DFT results

- MgZn5O6 (space group P31m), (10-10) face, 4.9 Å thin film: DFT-PBE electron affinity 4.27 eV
- indium(II) telluride (space group R3m), ultrathin sheet, number of layers: 2: HSE06@PBE electron affinity 3.82 eV
- Ni2O3 (space group R-3c), (0001) surface, 6.6 Å film: DFT-PBE electron affinity 5.26 eV
- beta-Ga2O3 (space group C2/m), (100) surface, 18.2 Å film: DFT-PBE electron affinity 5.05 eV [observed: electron affinity 4 eV (single crystal, (100) face, photoemission spectroscopy)]
- wurtzite aluminium antimonide, (10-10) face, 3.8 Å thin film: SCAN electron affinity 3.35 eV [observed: AlSb (cubic, F-43m): electron affinity 3.6 eV]
- CdPdO2 (space group Pmna), (110) face, 7.0 Å thin film: DFT-r2SCAN electron affinity 4.73 eV
- HfZrO4 (space group P21/m), (010) surface, 5.4 Å film: HSE06@PBE electron affinity 1.99 eV
- ordered Ga0.5Al0.5P (space group P3m1), (11-20) face, 7.8 Å thin film: DFT (LDA) electron affinity 4.15 eV